Simulation summary

Task: estimate the SevenNet-l3i5 (machine-learned potential) result for GaAlO3 [R3c].
Answer: minimum optical phonon frequency ω_min at the Γ point (imaginary modes negative) 172.0 cm^-1

Task: estimate the r²SCAN+rVV10 result for MnCo3 [P4/mmm] (ε_biax = +2% in the (001) plane).
Answer: net magnetization 2.3 μ_B/atom
In the lab, unstrained Co0.75Mn0.25 (alloy, Fm-3m) shows a saturation moment per atom of 0.5 μB (magnetisation).

Task: estimate the PBE result for a sheet of GeBiSbTe4 (-1% uniaxial strain in its plane, at right angles to a shortest lattice vector) (remark: doubtful).
Answer: electron affinity (EA) 4.8 eV

Q: What does PBEsol give for TlCl (thallium chloride) [Cmcm] (ε_biax = -0.5% in the (100) plane)?
A: The static dielectric constant κ is 22.
Experimentally, unstrained TlCl (Pm-3m) has a static permittivity of 32.

Task: estimate the PBE result for V2Cd10Al3 [Pnnm].
Answer: average volume per atom 21 Å3/atom

Q: What does LDA+SOC give for Cs2S (cesium sulfide) [P42/mnm]?
A: The hole effective mass (harmonic mean over directions) is 1.526 m₀.

Task: estimate the PBE result for MnB2 [P6/mmm] (-2.4% biaxial strain in the (11-20) plane) (remark: not the ground state).
Answer: out-of-plane strain ε⊥ for the (11-20) orientation 1.168 %

Task: estimate the PBEsol result for NbV3S8 [C2/m].
Answer: average DOS within approximately ±0.4 eV of the Fermi level 0.600 states/eV per atom, spin polarization ratio near the Fermi energy 23.71 % and maximum local spin moment 0.959 μ_B

Q: What does revPBE give for RuIr [Pm-3m] (fixed RuAl cell)?
A: The net magnetization is 0.3 μ_B/atom.

Q: What does PBE give for Tl3AsSe3 (thallium arsenic selenide) [R3m]?
A: The electron band mass is 0.33 m₀.

Task: estimate the PBEsol result for Zr4GeBi7 [Pm].
Answer: average volume per atom 25 Å3/atom

Task: estimate the r2SCAN result for PdNi3Ge2Si2 [Pm] (remark: doubtful: it includes the strain energy of another functional's geometry).
Answer: E_form -0.4 eV per atom

Q: What does PBE give for AlIn2GaO6 [P-6m2]?
A: The average volume per atom is 12 Å3/atom.

Q: What does PET-OMAD-S (machine-learned potential) give for BaReO3 [P63mc]?
A: The average volume per atom is 15 Å3/atom.

Q: What does PBEsol give for a two-dimensional crystal of NbMoS4?
A: The work function Φ is 6.1 eV.

Q: What does r2SCAN give for MgZnAsCl [P3m1] (at 4.5 GPa)?
A: The unit cell dimension a is 4.520 Å, the c lattice constant is 4.898 Å, the volumetric mass density is 3.834 g cm⁻³, the avg. NN distance rNN is 2.449 Å, the minimum distance from Zn to its nearest neighbors is 2.449 Å and the maximum distance from Zn to its first-shell neighbors is 2.449 Å.